First-principles data

compound, space group, system, functional, remark, result, expt.
WAs₂ (tungsten diarsenide), #12, "(110) facet, t_film = 6.2 Å", PET-MAD-S 1.6 (machine-learned potential), -, surface energy σ 1.19 J m⁻², -
SrZnPF, #129, "(100) facet, t_film = 6.1 Å", vdW-DF2, doubtful: it includes the strain energy of another functional's geometry, surface energy σ 0.92 J m⁻², -
CoPt₃Ni₂, #123, "(110) facet, t_film = 5.7 Å", EAM (force field), -, surface energy σ 2.50 J m⁻², -
GaScO₃, #8, "neutral V_O (next to 1 Ga and 3 Sc), relative to the pure elements, supercell of 30 atoms", SevenNet-l3i5 (machine-learned potential), -, defect formation energy 6.07 eV, -
ordered Ge₀.₃Si₀.₇, #1, "neutral Hᵢ, simulation box of 30 atoms", RPBE, -, theoretical largest spacing between adjacent energy levels near the Fermi level 0.487 eV; theoretical gap between the highest occupied and lowest unoccupied levels 0.000 eV, "Ge0.3Si0.7 (alloy, amorphous): optical gap 1.5 eV (film, hydrogenated (a-SiGe:H), Tauc plot)"
ordered YNi₄Ga₀.₅Al₀.₅, #65, "neutral Al_Y, simulation box of 36 atoms", PBE, -, density of states N(E) averaged over approximately EF ± 0.4 eV 0.689 states/eV per atom, -
Sn3HgSeTe3, Amm2, -, LDA, -, volume 28.6 Å³/atom, -
ordered PbS₀.₂₅Se₀.₇₅, #123, "(110) facet, t_film = 12.1 Å", PBEsol, -, average nearest-neighbor distance ⟨dNN⟩ 2.816 Å; film thickness (nucleus to nucleus) 9.026 Å; shortest interatomic contact 2.702 Å, -
ScTiN₂, #59, -, MACE-MPA-0 (machine-learned potential), -, volume 10.4 Å³/atom, -
ordered Hg₀.₈Zn₀.₂Se₀.₂Te₀.₈, #160, -, PET-OMat-S (machine-learned potential), without LO-TO splitting, highest-frequency Γ mode without LO–TO splitting 168 cm-1, -
TiSSe, P-3m1, "sheet, 1 layer", PBE+D3(BJ), -, E_form -1.03 eV atom⁻¹, -
MnFeGaAs, P21, -, PBEsol, -, cell parameter a 4.640 Å; length of lattice vector b 4.628 Å; c 4.685 Å; mass per unit volume 8.438 g/cm³; average nearest-neighbor distance ⟨dNN⟩ 2.351 Å; conventional unit-cell parameter β 92.27 degrees, -
La3NbO7, Cmcm, -, SevenNet-0+D3(BJ) (machine-learned potential), -, volume 14.9 Å³/atom, volume 15.01 Å³/atom (diffraction)
ordered Sn₀.₅Ge₀.₂₅Si₀.₂₅, #160, -, PET-OMat-S+D3(BJ) (machine-learned potential), -, compression modulus 51 GPa, -
beta-gallium(III) oxide, -, "(100) facet, t_film = 17.7 Å", PBE, -, IP 6.94 eV, -
Fe₃Co₂Pt, #10, -, WC, -, density of states N(E) averaged over approximately EF ± 0.4 eV 0.879 states/eV per atom; spin polarization ratio near the Fermi energy -58.20 %; maximum site-projected spin moment 2.807 μ_B, -
ordered Sn₀.₂₅Si₀.₇₅O₂, #5, -, SCAN, -, conduction-band effective mass 0.71 m_e, -
Ru₂CoNi, #47, "(110) facet, t_film = 4.2 Å", PBEsol, -, average nearest-neighbor distance ⟨dNN⟩ 2.441 Å; film thickness (nucleus to nucleus) 2.059 Å; shortest interatomic contact 2.409 Å, -
TaMoN₂, #164, "(101̄0) facet, t_film = 4.9 Å", PBE, doubtful, density of states N(E) averaged over approximately EF ± 0.2 eV 0.377 states/eV per atom, -
ordered PtTe₀.₂₅S₀.₂₅Se₁.₅, #6, -, MS2, -, density of states N(E) averaged over approximately EF ± 0.4 eV 0.231 states/eV per atom, -
ordered InP₀.₄As₀.₆, #160, "(112̄0) facet, t_film = 4.3 Å", r2SCAN, -, IP 5.46 eV, -
SnPtS₂Se₂, #12, -, GLLB-SC, -, conduction-band effective mass 0.44 m_e, -
ordered In₀.₅Ga₀.₅Se₀.₅Te₀.₅, #160, "sheet, number of layers: 3", PBEsol+D3(BJ), doubtful: the gap is so narrow that the bands may be crossed or inverted, theoretical lowest direct band-gap energy E_dir 0.109 eV, -
MnVO4, Cmmm, "(100) surface, 12.6 Å film", LDA, -, net spin moment 0.46 Bohr magnetons per atom, -
TeO₃ (tellurium trioxide), #12, -, PBE+D3(BJ), -, static εr 7.3, -
CeB6, Pm-3m, -, PBE, doubtful, density of states N(E) averaged over approximately EF ± 0.4 eV 0.695 states/eV per atom; spin polarization ratio near the Fermi energy 88.22 %, -
MgZn2O3, C2/m, "(100) surface, 4.5 Å film", SevenNet-l3i5 (machine-learned potential), -, surface energy σ 1.78 J m⁻², -
FeCoP2S6, C2, "sheet, 1 layer", LDA, -, maximum site-projected spin moment 3.107 μ_B, -
rhombohedral Sb, R-3m, -, r2SCAN, -, cell parameter a 4.344 Å; c 11.55 Å, "a = 4.308 Å (rhombohedral, hexagonal axes)"
Na2Li2TaNb3O12, R3, -, MACE-MPA-0 (machine-learned potential), -, Voigt–Reuss–Hill shear modulus 47.69 GPa; E_VRH 121.4 GPa; elastic modulus C11 162.6 GPa; elastic modulus C12 44.58 GPa; elastic modulus C13 51.45 GPa; elastic modulus C33 185.2 GPa, -
Co2NiRuSi8, Fmmm, "neutral Si vacancy, 24-atom cell", PBE, -, density of states N(E) averaged over approximately EF ± 0.4 eV 0.390 states/eV per atom, -
MgPb₃, #187, "(112̄0) facet, t_film = 7.0 Å", PBE, -, theoretical band gap 0.00 eV, -